In the lab, Ni (Fm-3m) shows a plasma energy of 4.88 eV (Drude fit by eye to infrared optical constants) and a product of resistivity and mean free path of 18.3 10⁻¹⁶ Ω m² (film, 295 K, by Fuchs' model, Fuchs-Sondheimer fit of resistivity against thickness). DFT (r2SCAN) predicts that Ni [P63/mmc] has a Drude plasma frequency of 6.82 eV, a root mean square (RMS) electron velocity on the Fermi surface of 3.75 ×10⁵ m/s, a product of electrical resistivity ρ and carrier mean free path λ of 5.51 ×10⁻¹⁶ Ω m², an ωp,min of 6.43 eV, a maximum Drude plasma frequency of 7.00 eV and a ρλ along the most favorable axis of 5.26 ×10⁻¹⁶ Ω m².
DFT (r2SCAN) gives ordered Hg0.2Cd0.8F2 [R-3m] an average volume per atom of 13.3 Å3/atom.
In the lab, Pt2Al (Pmma) shows a formation enthalpy of -264 kJ/mol (quoted from the de Boer 1988 and Pretorius 1991 compilations). DFT (r2SCAN) gives Pt2Al [Pnma] a formation energy per atom of -0.90 eV per atom.
hybrid DFT (HSE06) predicts that K3Ce2MgS6 [C2/m] has a max. abs. magnetic moment per Ce atom (within atomic spheres) of 0.63 μ_B.
DFT (r2SCAN) gives CrRh5Pd2 [I4/mmm] an orbital-resolved DOS at EF for Cr 3d (eV⁻¹ per Cr atom) of 0.81, an orbital-resolved DOS at EF for Rh 4d (eV⁻¹ per Rh atom) of 1.09 and an orbital-resolved DOS at EF for Pd 4d (eV⁻¹ per Pd atom) of 0.77.
r2SCAN+rVV10 predicts that NbV3Te8 [Cm] has a compression modulus of 30 GPa.
DFT (r2SCAN) predicts that Hf4IrAg [P4/mmm] has a reflectance trough wavelength of 430 nm and a R_min at the reflectivity dip of 48 %.
DFT (r2SCAN) gives GaTaO4 [Pna21] a number of electrons in occupied 4s states per Ga atom of 0.5, a normalized first moment of the occupied Ga 4s projected density of states about the VBM of -5.67 eV, a number of electrons in occupied 4p states per Ga atom of 0.7, a normalized first moment of the occupied Ga 4p projected density of states about the VBM of -3.69 eV, a number of electrons in occupied 5d states per Ta atom of 2.3 and a normalized first moment of the occupied Ta 5d projected density of states about the VBM of -3.73 eV.
DFT (r2SCAN) gives Sr2Mg5Ag4 [Immm] a formation energy per atom of -0.14 eV per atom.
DFT (r2SCAN) gives NdOs2B2 [Fddd] a free-carrier plasma energy without interband screening of 2.86 eV, a minimum unscreened plasma energy over polarizations of 1.96 eV, a lowest plasmon frequency of 17.50 eV, a solar absorptance of an opaque sample of 49 %, a T_vis of a 10 nm film of 22 % and a width of the photon-energy range with hyperbolic dispersion of 0.00 eV.
DFT (r2SCAN) predicts that Mg30ZnNbO32 [P4/mmm] has an energy separation between the spin-up and spin-down valence band maxima of 3.76 eV and an energy separation between the spin-up and spin-down conduction band minima of 0.11 eV.
hybrid DFT (HSE06) predicts that Rb2Cd2Se2S [C2/m] has a calculated Eg of 2.29 eV.
r2SCAN+U gives Cu3Cr4(PO4)6 [P-1] an energy above the convex hull of 2 meV atom⁻¹ and a crystal density of 4.06 g/cc.
DFT (r2SCAN) predicts that Y2NiAuAl4 [Amm2] has a color coordinate L* of 79, an a* value of 1, a color parameter b* of 4 and a CIELAB chroma of 4.
r2SCAN+U shifted to the HSE06 gap predicts that Rb2UI4Cl2 [C2/m] has a refractive index at 589 nm at 48° to the c axis of 1.87, a refractive index n at 39° from [100] (λ = 589 nm) of 1.97 and an index of refraction along b at a wavelength of 589 nm of 2.00.
DFT (r2SCAN) gives Ra(HF2)2 [Fddd] an average Bader volume of Ra of 28.8 Å3, an average Bader volume of H of 0.9 Å3 and an average Bader volume of F of 18.4 Å3.